r2SCAN+rVV10 run on triclinic NHCl (P-1) finished: magnetic moment = 0.00 μ_B/atom
r²SCAN run on orthorhombic K2HgSe2 (Ibam) finished: calculated smallest direct gap = 1.69 eV
r2SCAN+U run on CsNiF6 (R-3) finished: mass density = 4.02 g/cm³, decomposition energy ΔEd (compound minus competing phases) = 59 meV atom⁻¹
r2SCAN+rVV10 run on triclinic RbInSn2Te6 (P1) finished: magnetic moment = 0.00 μ_B/atom
r2SCAN+D4 run on monoclinic AgBiF5 (C2/c) finished: magnetic moment = 0.00 μ_B/atom
r2SCAN+U+rVV10 run on monoclinic Cs3Mn2F9 (C2) finished: mass density = 4.44 g/cm³, decomposition energy ΔEd (compound minus competing phases) = 50 meV atom⁻¹
r²SCAN run on LaAuSb (P63/mmc) finished: atomic volume = 27.1 Å³/atom [lab value: volume 26.13 Å³/atom (295 K, diffraction)]
r2SCAN+rVV10 run on KSeH (P21/m) finished: ΔHf = -0.82 eV atom⁻¹ [lab value: KSeH (R-3m): formation enthalpy -35.9 kcal/mol (298 K)]